First-principles data

Compound; Symmetry; System; Theory; Remark; Result; lab value
Mg3ZnSe4; Amm2, orthorhombic; -1% biaxial strain parallel to (010); r2SCAN+D4; -; "one-third of the trace of the high-frequency dielectric tensor 4.502; direction-averaged n(0) 2.122"; -
PbHgSnS3; P3m1; -; r2SCAN; -; cell volume per atom 24 Å³/atom; -
Sr6SnSiO2; Fm-3m, cubic; -; r2SCAN0; -; calculated band gap 0.9 eV; -
Pb4SSe2Te; R3m, rhombohedral; external pressure of 6 GPa; r2SCAN; -; lowest optical-branch frequency at the BZ center (negative for an imaginary mode) 44.83 cm^-1; -
MgCd4Hg3Te8; P3m1, trigonal; -; PET-MAD-S 1.6+D3(BJ) (machine-learned potential); -; "C44 10.71 GPa; Hill-averaged Poisson ratio 0.353; longitudinal wave velocity of the polycrystalline aggregate 3.029 km s⁻¹; transverse sound velocity vt of the polycrystalline aggregate 1.444 km s⁻¹; θD from elastic constants 148.5 K"; -
LiVCoAl; F-43m, cubic; -2.4% biaxial strain parallel to (001); B1WC; -; cell volume per atom 11 Å³/atom; -
CaNa2SiSTe3; Cm; -; PBEsol; -; calculated minimum direct energy gap 0.944 eV; -
Hf4AlSnC2; P-6m2, hexagonal; -; PBEsol; -; electron-phonon resistivity at 300 K 16 μΩ·cm; -
AlB2-type manganese diboride; -; shear strain of +3.38% between the [0001] and [11-20] directions; r2SCAN; -; "average nearest-neighbour interatomic distance 1.912 Å; shortest Mn nearest-neighbour distance 2.267 Å; maximum first-shell Mn–neighbour separation r_max 2.334 Å"; -
LaInSiSn; Pmmm; on the lattice of LaInGaSn; HISS+SOC; doubtful; mean Fermi speed 8.019 10⁵ m/s; -
cubic CaSiO3 perovskite; Pm-3m; +2% uniaxial strain along [001]; LDA; -; cell volume per atom 9 Å³/atom; unstrained CaSiO3 (P-1): volume 13.26 Å³/atom (diffraction)
Ba2YAg5S6; C2/m, monoclinic; -; r2SCAN; without LO-TO splitting; highest-frequency Γ mode without LO–TO splitting 324 cm^-1; -
MgCdZn3Se5; R3m; -; vdW-DF-cx; -; electron effective mass m* 0.10 mₑ; -
Mn2WSi; Ama2, orthorhombic; -; RPA@PBEsol; doubtful: it includes the strain energy of another functional's geometry; formation energy -0.1 eV per atom; -
vacancy-ordered double perovskite cesium hexachlorotitanate; -; -; PBEsol; -; "one-third of the trace of the high-frequency dielectric tensor 3.308; direction-averaged n(0) 1.819; birefringence (ne − no) 0.000"; -
Ta2Pd; I4/mmm, tetragonal; -; HSE12s; -; "mean density of states in a window of roughly ±0.2 eV centred on EF 0.804 states/eV per atom; mean Fermi speed 4.231 10⁵ m/s"; -
Hg5ZnS5Te; Cm, monoclinic; -; r2SCAN; without LO-TO splitting; highest-frequency Γ mode without LO–TO splitting 372 cm^-1; -
Ir4Ni; R-3m, rhombohedral; -2% biaxial strain parallel to (0001); r2SCAN; -; ε⊥ (normal to the (0001) plane) 1.194 %; -
ScIrGa2; Cmcm, orthorhombic; external pressure of 4.5 GPa; r2SCAN; -; cell volume per atom 16 Å³/atom; -
SiGeS2Se2; P21, monoclinic; -; rVV10; -; bulk modulus B 18 GPa; -
Sn4GeS5; I4, tetragonal; -; PBEsol; without LO-TO splitting; highest-frequency Γ mode without LO–TO splitting 207 cm^-1; -
3R-tantalum diselenide; -; external pressure of 2 GPa; rVV10; -; "mean density of states in a window of roughly ±0.2 eV centred on EF 0.832 states/eV per atom; mean Fermi speed 2.625 10⁵ m/s"; -
Sc3InYN5; Imm2; -; PBEsol; -; bulk modulus B 194 GPa; -
YErC4; Cmmm, orthorhombic; lattice fixed to that of LaYC4; HSE06; -; calculated band gap 0.0 eV; -